## Ac₂NpO₆ in Pnnm, #58
DFT (r2SCAN) results
volume: 20.1 Å³/atom

## Sr₆Au₅ in Immm, #71
DFT (r2SCAN) results
volume: 30.1 Å³/atom

## Zr₂IrGa₃ in Cm, #8
DFT (r2SCAN) results
volume: 17.4 Å³/atom

## Na₂Tl₂OBr₂ in I4/mmm, #139
r2SCAN+rVV10 results
volume: 26.0 Å³/atom

## HfTi4Se10 in P-3m1
r2SCAN+rVV10 results
volume: 22.7 Å³/atom

## Na₂LiTlF₆ in P2₁/c, #14
DFT (r2SCAN) results
volume: 12.5 Å³/atom

## K₃BiS₃ in P2₁3, #198
r2SCAN+rVV10 results
volume: 29.3 Å³/atom
experimental value: volume 30.13 Å³/atom (298 K, diffraction)

## Cs3Ag2NiCl9 in P-3m1
r2SCAN+U+rVV10 results
volume: 25.6 Å³/atom

## Ca₁₃Rh₂ in P1̄, #2
DFT (r2SCAN) results
volume: 38.1 Å³/atom

## CaAuAl in Pnma, #62
DFT (r2SCAN) results
volume: 21.2 Å³/atom

## Zr₃Ag in Imm2, #44
DFT (r2SCAN) results
volume: 21.6 Å³/atom
experimental value: Zr3Ag (P4/mmm): volume 20.78 Å³/atom (diffraction)

## Y3Sc3In2 in Pmmm
DFT (r2SCAN) results
volume: 26.1 Å³/atom

## Li₄Y₃ScTe₈ in R3̄m, #166
r2SCAN+rVV10 results
volume: 27.8 Å³/atom

## La₄GeBiTe₂ in P2/m, #10
r2SCAN+rVV10 results
volume: 33.8 Å³/atom

## Ti₅Pd₆Al in Immm, #71
DFT (r2SCAN) results
volume: 15.3 Å³/atom

## BaSrAmSbO₆ in P1̄, #2
DFT (r2SCAN) results
volume: 15.2 Å³/atom